Simulation summary

BeBr2 (Ibam) | hybrid DFT (HSE06) | computed bandgap: 6.42 eV
rock-salt LiCl | rVV10 | a-axis lattice constant: 5.109 Å; vs lab value: a = 5.1 Å
L12 Pd3Sn (Pm-3m) | optB86b-vdW | atomic volume: 16.1 Å³/atom; vs lab value: volume = 15.71 Å³/atom (diffraction)
B1 NaCl | r2SCANh (remark: of the electrons alone, at long wavelengths) | optical index n: 1.54 | Δn: 0.000; vs lab value: refractive index = 1.5 (293 K)